We ran GW (G0W0 from PBEsol) on MgZn3O4 (P3m1) (-1% (0001) biaxial strain) and found that its computed band gap is 2.54 eV. In the lab, Mg0.25Zn0.75O (alloy, wurtzite, P63mc) shows a band gap of 3.8 eV (film, 300 K, optical absorption).
We ran SevenNet-0 (machine-learned potential) on Ir2CoAl3 (C2/m) (+2.4% uniaxial deformation along [010]) and found that its strain-induced change in total energy is 1.922 meV atom⁻¹ and its uniaxial tensile stress (negative in compression) is 2.159 GPa.
When CrPtAs (P-62m) is calculated with PBE, the E_form is -0.12 eV atom⁻¹.
When K3As (Fm-3m) (-1% (110) biaxial strain) is calculated with PBEsol, the strain-induced change in total energy is 0.805 meV atom⁻¹ and the mean in-plane stress (negative in compression) is -0.383 GPa.